Computed values

We ran GGA-PBEsol on Ba2BiTaO6 [R-3] and found that its lattice parameter a is 6.075 Å, its c-axis lattice parameter is 14.59 Å, its mass per unit volume is 8.126 g/cc, its average nearest-neighbor distance ⟨d_NN⟩ is 2.165 Å, its shortest Ba–neighbor distance in the first coordination shell is 2.674 Å and its first-shell Ba bond distance (max.) is 2.674 Å.
We ran HSE06+D3 on C16H2Br2F10N4 [P-1] (at 2 GPa) and found that its lattice parameter a is 4.731 Å, its unit cell dimension b is 8.450 Å, its c-axis lattice parameter is 9.869 Å, its mass per unit volume is 2.605 g/cc, its average nearest-neighbor distance ⟨d_NN⟩ is 1.339 Å and its shortest C–neighbor distance in the first coordination shell is 1.078 Å. Experiment gives C16H2Br2F10N4 (P-1) a = 4.959, b = 8.559, c = 10.259 Å (single crystal, 100 K, single-crystal X-ray diffraction, on the paper's own axes).
We ran GGA-PBEsol on Cd4SSe2Te [Pmm2] (at 2 GPa) and found that its lattice parameter a is 4.282 Å, its unit cell dimension b is 8.584 Å, its c-axis lattice parameter is 6.029 Å, its mass per unit volume is 5.748 g/cc and its average nearest-neighbor distance ⟨d_NN⟩ is 2.577 Å.
We ran GGA-PBEsol on ordered Rb0.5K0.5Br0.5I0.5 [P4/mmm] (biaxially strained by -1.6% in the (110) plane) and found that its lattice parameter a is 4.862 Å, its c-axis lattice parameter is 6.922 Å, its mass per unit volume is 3.363 g/cc, its average nearest-neighbor distance ⟨d_NN⟩ is 3.404 Å, its shortest K–neighbor distance in the first coordination shell is 3.404 Å and its first-shell K bond distance (max.) is 3.472 Å.
When BaBiSe2F [P4/nmm] is calculated with HSE, the lattice parameter a is 4.258 Å, the c-axis lattice parameter is 14.99 Å, the mass per unit volume is 6.395 g/cc, the average nearest-neighbor distance ⟨d_NN⟩ is 2.706 Å, the shortest F–neighbor distance in the first coordination shell is 2.645 Å and the first-shell F bond distance (max.) is 2.645 Å.
When Pb2Se3 [R-3c] (+0.5% biaxial strain in the (0001) plane) is calculated with r2SCAN+rVV10, the lattice parameter a is 7.345 Å, the c-axis lattice parameter is 19.61 Å, the mass per unit volume is 7.081 g/cc, the average nearest-neighbor distance ⟨d_NN⟩ is 2.874 Å, the shortest Se–neighbor distance in the first coordination shell is 2.874 Å and the first-shell Se bond distance (max.) is 2.977 Å.
When perovskite Ti3AlN (biaxially strained by -1.5% in the (111) plane) is calculated with r²SCAN, the lattice parameter a is 4.104 Å, the mass per unit volume is 4.439 g/cc, the average nearest-neighbor distance ⟨d_NN⟩ is 2.215 Å, the shortest N–neighbor distance in the first coordination shell is 2.052 Å, the first-shell N bond distance (max.) is 2.052 Å and the out-of-plane strain normal to (111) is 2.013 %. As measured, unstrained Ti3AlN (cubic antiperovskite, Pm-3m) has a = 4.11 Å.
We ran r²SCAN on ordered AlTa0.5Nb0.5O4 [Pnc2] (at 12 GPa) and found that its lattice parameter a is 4.694 Å, its unit cell dimension b is 4.413 Å, its c-axis lattice parameter is 11.13 Å, its mass per unit volume is 6.564 g/cc, its average nearest-neighbor distance ⟨d_NN⟩ is 1.857 Å and its mean distance between the aluminum site and the 6 closest atoms is 1.863 Å.
We ran r2SCAN+D3(BJ) on C2H6Cl5TaTe [Cmc21] (at 1 GPa) and found that its lattice parameter a is 7.936 Å, its unit cell dimension b is 11.73 Å, its c-axis lattice parameter is 10.51 Å, its mass per unit volume is 3.501 g/cc, its average nearest-neighbor distance ⟨d_NN⟩ is 1.649 Å and its shortest H–neighbor distance in the first coordination shell is 1.085 Å. In the lab, C2H6Cl5TaTe (Cmc21) shows a = 8.023, b = 11.998, c = 10.752 Å (100 K, diffraction, on the paper's own axes).
We ran r²SCAN on ordered Ba0.5Sr0.5NiSn [Cm] (biaxially strained by +1.5% in the (001) plane) and found that its lattice parameter a is 12.67 Å, its unit cell dimension b is 4.484 Å, its c-axis lattice parameter is 5.823 Å, its mass per unit volume is 5.947 g/cc, its average nearest-neighbor distance ⟨d_NN⟩ is 2.669 Å and its out-of-plane strain normal to (001) is -1.249 %.
When Ca4SnTe5 [I4/mmm] (at 4.5 GPa) is calculated with r²SCAN, the lattice parameter a is 4.382 Å, the c-axis lattice parameter is 31.07 Å, the mass per unit volume is 5.104 g/cc, the average nearest-neighbor distance ⟨d_NN⟩ is 3.097 Å, the shortest Te–neighbor distance in the first coordination shell is 3.095 Å and the first-shell Te bond distance (max.) is 3.116 Å.
When Ti2Fe [I4/mmm] (biaxially strained by +1% in the (110) plane) is calculated with r²SCAN, the lattice parameter a is 2.976 Å, the c-axis lattice parameter is 9.634 Å, the mass per unit volume is 5.902 g/cc, the average nearest-neighbor distance ⟨d_NN⟩ is 2.544 Å, the shortest Fe–neighbor distance in the first coordination shell is 2.544 Å and the first-shell Fe bond distance (max.) is 2.579 Å.